Simulation summary

crystal & symmetry & system & method & remark & result & measured \\
\hline
Sc & Fm-3m, #225 & - & PBEsol & - & a 4.549 Å; theoretical density 3.173 g/cm3; mean NN distance 3.216 Å; mean Sc–neighbor distance (12 nearest neighbors) 3.216 Å & a = 4.541 Å (diffraction); Sc (P63/mmc): density = 3 g/cm³ (298 K) \\
Ba1 Hf2 O6 Sr1 & Amm2, #38 & - & MACE-MPA-0 (machine-learned potential) & - & E_f -3.52 eV/atom & - \\
3R-CaSi2 & - & V_Ca[0] center, 48-atom cell & PBEsol & doubtful: the average over energy may be far from the value at the Fermi level itself, and can even change the other way & density of electronic states g(E) within roughly 0.4 eV on either side of the Fermi level 0.184 states/eV per atom & - \\
Pt1 Si1 Zr1 & F-43m, #216 & Ge_Si center, 1 in 8 & PBEsol & - & a 6.075 Å; doped-site bond distance d_avg, averaged over the 4 nearest neighbours 2.660 Å; volume change per atom 0.363 % & - \\
Mg1 O1 & - & O_i[0] center, 54-atom cell & PBE & - & maximum host-atom displacement Δr_max 0.705 Å & - \\
rock-salt CaO & Fm-3m & - & MACE-MPA-0 (machine-learned potential) & - & E_f -3.10 eV/atom & formation enthalpy = -151.7 kcal/mol, or -3.289 eV/atom (rock salt) \\
Al1 As6 Ga3 In2 & C2, #5 & - & HSE03 & - & calculated E_gap 0.99 eV & - \\
Cd1 O1 & P42/mmc, #131 & - & LDA & - & density of electronic states g(E) within roughly 0.4 eV on either side of the Fermi level 0.122 states/eV per atom & - \\
In2PAs & R3m & neutral In-on-P antisite, under +3% of biaxial strain in the (0001) plane ({111} on the underlying cubic axes), 28-atom cell, from the pure elements & PBE & - & ΔEf 1.80 eV & - \\
(111)-oriented Al surface & - & 13.8 Å film & r2SCAN & - & calculated E_gap 0.00 eV & bulk Al (Fm-3m): band gap = 0 eV (a metal, no gap) \\
(11-20)-oriented Al1 As1 B1 N1 surface & R3m, #160 & 9.8 Å film & r2SCAN & - & ionisation energy 4.84 eV & - \\
(110)-oriented cubic KBH4 surface & F-43m, #216 & 4.7 Å film & HSE06+D3(BJ) & - & calculated E_gap 6.59 eV & - \\
In2 Li1 Ru1 & Fm-3m, #225 & V_Ru[0] center, 32-atom cell, from the pure elements & LDA & doubtful: it includes the strain energy of another functional's geometry & ΔEf -0.14 eV & - \\
(11-20)-oriented C3 Nb2 Ta2 surface & R3m, #160 & 7.8 Å film & MACE-MPA-0 (machine-learned potential) & - & E_surf 2.79 J/m2 & - \\
(001)-oriented Pt1 Sn4 surface & Ccce, #68 & 9.6 Å film & LDA & - & density of electronic states g(E) within roughly 0.2 eV on either side of the Fermi level 0.594 states/eV per atom & - \\
ordered PtSi0.5Ge0.5 & Pmc21, #26 & - & PET-OMat-S (machine-learned potential) & - & volume 16.1 Å3/atom & - \\